Computed values

1. Nb₂PtS₈Ti (space group P3m1), under biaxial strain of +1.2% in the (0001) plane: rVV10 (remark: without LO-TO splitting) highest zone-center phonon 365 cm⁻¹
2. C₃Lu₂N₆ (space group R-3c), fixed Sc₂C₃N₆ cell: DFT (r2SCAN) (remark: without LO-TO splitting) highest zone-center phonon 2357 cm⁻¹; vs experimental value: unstrained C3Lu2N6 (R-3c): highest zone-centre phonon 2080 cm⁻¹ (infrared)